Calculated properties

Formula  Symmetry  System  Theory  Remark  Result  expt.
Cd5BeS5Se  No. 8  -  HSE06@PBE  -  calculated direct gap Eg,dir 2.083 eV  -
bismuth oxyselenide  No. 139  -2.4% uniaxial strain along [100]  HSE06  -  calculated direct gap Eg,dir 2.108 eV; reciprocal of the direction-averaged inverse hole effective mass 0.447 m_0; E(ε) − E(0) 4.663 meV/atom; σ (uniaxial, tension positive) -3.254 GPa  unstrained Bi2O2Se (I4/mmm): hole mass = 2.41 m_e (single crystal, longitudinal, ARPES)
NiMoF6  No. 148  -1.2% uniaxial strain along [0001]  r²SCAN  -  calculated direct gap Eg,dir 0.637 eV  -
CsBiSSe  R3m  -1.6% biaxial strain in the (0001) plane  DD-r²SCANH  -  calculated direct gap Eg,dir 2.581 eV  -
GaAl3N4  C2/m  -  HSE06  -  calculated direct gap Eg,dir 4.907 eV  Al0.75Ga0.25N (alloy, wurtzite, P63mc): band gap = 5.25 eV (film, 300 K, deep-UV photoluminescence)
SnSb2O6  No. 15  -2.4% biaxial strain in the (001) plane  HSE06  -  calculated direct gap Eg,dir 0.511 eV  -
C24H16F4I2N2  No. 2  -1.2% uniaxial strain along [010]  r²SCAN+D3(BJ)  doubtful: the cells may differ in a second way, such as a distortion that only some of them made, so their differences needn't come from the stated change  calculated direct gap Eg,dir 3.609 eV  -
CsCdCoH6  No. 149  at 6 GPa  DD-r²SCANH  -  calculated direct gap Eg,dir 4.917 eV  -
lutetium niobate  No. 141  -  DD-r²SCANH  -  calculated direct gap Eg,dir 6.626 eV  -
PdPbS2Te  No. 12  -  HSE06  -  calculated direct gap Eg,dir 0.896 eV  -
zinc hexafluorotitanate  No. 148  -  SCAN0  -  calculated direct gap Eg,dir 7.574 eV  -
In2GaBNP3  No. 1  +2% biaxial strain in the (010) plane  r²SCAN0  -  calculated direct gap Eg,dir 1.545 eV  -
Pb2SnSiP4  I-4  -  GLLB-SC  -  calculated direct gap Eg,dir 0.820 eV  -
copper(I) dicyanamide  No. 63  +3.6% shear strain between [001] and [100]  mTASK  -  calculated direct gap Eg,dir 3.114 eV  -
Mo4Se3Te5  Cm  -  HSE06  -  calculated direct gap Eg,dir 1.330 eV  -
BaKBiTe3  No. 11  -  vdW-DF2  -  calculated direct gap Eg,dir 1.302 eV  -
HfZr2S6  No. 162  on the lattice of HfTi2S6  evGW0@r²SCAN  -  calculated direct gap Eg,dir 2.151 eV  -
akimotoite (magnesium metasilicate)  -  -4.5% uniaxial strain along [1-100]  DD-RSH-CAM  -  calculated direct gap Eg,dir 10.43 eV  unstrained MgSiO3 (enstatite, Pbca): band gap = 8.8 eV (300 K, normal-incidence specular reflectance)
P2TeSe8  No. 12  -  HSE06+D3  -  calculated direct gap Eg,dir 0.885 eV  -
Cd3STe2  No. 44  -1% biaxial strain in the (001) plane  DD-RSH-CAM  -  calculated direct gap Eg,dir 1.395 eV  -
FeNb2S6  Cm  +0.8% uniaxial strain along [010]  r²SCAN+rVV10  -  calculated direct gap Eg,dir 1.270 eV  -
CS2  Pa-3  +0.8% biaxial strain in the (001) plane  AK13  -  calculated direct gap Eg,dir 3.883 eV  -
Rb2LiAsF6  Fm-3m  -2.4% uniaxial strain along [001]  M06-SX  -  calculated direct gap Eg,dir 6.917 eV  -
Ge2Bi2S5  -  ultrathin sheet  HSE12s  -  calculated direct gap Eg,dir 1.146 eV  -
BaGa2B2Se7  R32  -  HSE06  -  calculated direct gap Eg,dir 2.106 eV  -
Sc6TeO12  R-3  at 4 GPa  TM  -  calculated direct gap Eg,dir 4.165 eV  -
ZrTiPd2Si2  No. 160  +1.6% biaxial strain in the (11-20) plane  AM05  -  calculated direct gap Eg,dir 1.092 eV  -
MgBe3Se4  P-43m  +3% biaxial strain in the (001) plane  HSE06  -  calculated direct gap Eg,dir 3.364 eV; reciprocal of the direction-averaged inverse hole effective mass 0.448 m_0; E(ε) − E(0) 11.19 meV/atom; ⟨σ∥⟩ (tension positive) 3.011 GPa  -
SnMgSeTe  P63mc  -  r²SCANh  -  calculated direct gap Eg,dir 1.949 eV  -
NaCl-type silver(I) chloride  -  -  PBEsol  -  calculated direct gap Eg,dir 3.067 eV  smallest direct gap = 5.15 eV
B7NP6  No. 119  -1.5% biaxial strain in the (001) plane  HSE06  -  calculated direct gap Eg,dir 1.337 eV  -
double perovskite Ba2YSbO6  -  +4.5% shear strain between [110] and [001]  HSE06  -  calculated direct gap Eg,dir 5.711 eV; reciprocal of the direction-averaged inverse hole effective mass 1.413 m_0; E(ε) − E(0) 7.110 meV/atom; shear stress 3.394 GPa  -